DFT results

Calculations on GaIn3O6 in R3 with rSCAN (remark: doubtful: it includes the strain energy of another functional's geometry) yield a ΔE_f of -1.90 eV/atom.

In experiments on the (311) surface of Nb (Im-3m), the work function is 4.29 eV ((311) face). With PBEsol, we obtain for the (311) surface of Nb in Im-3m (5.5 Å film) a work function of 3.69 eV.